Computed values

- chalcopyrite CuInTe2: r²SCAN+rVV10 V/N 29.8 Å3/atom; vs expt.: volume 29.33 Å³/atom (diffraction)
- orthorhombic SrTe2O7 (Imma, orthorhombic): r²SCAN mass per unit volume 5.46 g/cc, energy relative to competing phases 25 meV/atom, E_coh 4.15 eV per atom
- RbAg2Cl3 (Immm): HSE theoretical energy band gap 2.94 eV
- tetragonal ZrMnSi (P4/nmm, tetragonal): r²SCAN+rVV10 ΔH_f -0.74 eV per atom
- SnTe (R3m): optB86b-vdW mass per unit volume 6.36 g/cc, energy relative to competing phases -60 meV/atom; vs expt.: SnTe (cubic, Fm-3m): density 6.5 g/cm³ (298 K)
- orthorhombic Mg3GeS4 (Cmmm, orthorhombic): r²SCAN+rVV10 V/N 18.2 Å3/atom
- Fe4Co3Al (Im-3m): r²SCAN ΔH_f -0.15 eV per atom
- tetragonal CoCu2Ga6 (I4/mmm, tetragonal): r²SCAN shear elastic modulus 38 GPa, tensile modulus 101 GPa
- Na5Mg3Ti2S10 (C2/m): GGA-PBEsol total magnetic moment per atom 0.00 Bohr magnetons per atom
- rhombohedral Ta3C2 (R-3m, rhombohedral): r²SCAN+rVV10 ΔH_f -0.73 eV per atom
- Rb2HgBr4 (Pbam): r²SCAN+rVV10 shear elastic modulus 7 GPa, tensile modulus 20 GPa
- InAs: r²SCAN+rVV10 V/N 28.1 Å3/atom; vs expt.: volume 27.79 Å³/atom (diffraction)
- monoclinic LaWN3 (C2/m, monoclinic): r²SCAN ΔH_f -1.06 eV per atom
- Cs2TlAsBr6 (Fm-3m): r²SCAN+rVV10 ΔH_f -1.23 eV per atom
- tetragonal CaMn2Sb2 (I41md, tetragonal): r²SCAN maximum atomic magnetic moment μ_max 4.11 μB, saturation magnetization 0.00 T, FM stabilisation energy against the most favourable competing order -306 meV per magnetic atom; vs expt.: CaMn2Sb2 (P-3m1): ordered moment 3.46 μB (for Mn, neutron diffraction)
- orthorhombic ClF3 (Pnma, orthorhombic): r²SCAN+rVV10 mass per unit volume 2.78 g/cc, energy relative to competing phases -63 meV/atom, E_coh 1.73 eV per atom; vs expt.: density 2.53 g/cm³ (solid, 153 K)
- tetragonal Ba2PtH2 (I4/mmm, tetragonal): r²SCAN total magnetic moment per atom 0.00 Bohr magnetons per atom
- orthorhombic Mn2OCl2 (Fdd2, orthorhombic): HSE theoretical energy band gap 3.73 eV
- HfZr2Te3S2 (R-3m): r²SCAN ΔH_f -1.34 eV per atom
- tetragonal LaOsPO (P4/nmm, tetragonal): r²SCAN total magnetic moment per atom 0.00 Bohr magnetons per atom
- rhombohedral LaLuAl2O6 (R32, rhombohedral): r²SCAN total magnetic moment per atom 0.00 Bohr magnetons per atom
- Rb2Tl8S5 (P1): HSE theoretical energy band gap 1.10 eV
- Cs4CrS5 (Cc): GGA-PBE V/N 41.3 Å3/atom
- tetragonal YRhPtSi2 (P4/nmm, tetragonal): r²SCAN mass per unit volume 8.77 g/cc, E_coh 6.02 eV per atom, density of states at the Fermi level 0.522 per eV per atom
- orthorhombic TlAl3Te5 (Cmc21, orthorhombic): r²SCAN+rVV10 ΔH_f -0.50 eV per atom
- cubic Rb2TiMoF6 (Fm-3m, cubic): GGA-PBE mass per unit volume 4.48 g/cc, energy relative to competing phases 625 meV/atom, E_coh 4.32 eV per atom, density of states at the Fermi level 0.62 per eV per atom
- LaOS (Cmce): r²SCAN theoretical energy band gap 1.83 eV; vs expt.: band gap 2.56 eV (powder, diffuse reflectance)
- orthorhombic La2Rh3PtSi4 (Ibam, orthorhombic): r²SCAN total magnetic moment per atom 0.00 Bohr magnetons per atom
- magnesioferrite (MgFe2O4): r²SCAN+U total magnetic moment per atom 0.00 Bohr magnetons per atom; vs expt.: saturation moment per atom 0.157 μB (spinel, 0 K)
- Mn2Ni2GeAs (P-4m2): r²SCAN maximum atomic magnetic moment μ_max 3.63 μB, saturation magnetization 0.97 T, spin polarization ratio at the Fermi energy (absolute value) 44 %, FM stabilisation energy against the most favourable competing order 170 meV per magnetic atom
- orthorhombic Ti3ZnAl6 (Cmmm, orthorhombic), spin polarization neglected: r²SCAN shear elastic modulus 86 GPa, tensile modulus 208 GPa
- orthorhombic Li6Mn2O5 (Immm, orthorhombic): r²SCAN mass per unit volume 3.13 g/cc, energy relative to competing phases 31 meV/atom, E_coh 4.26 eV per atom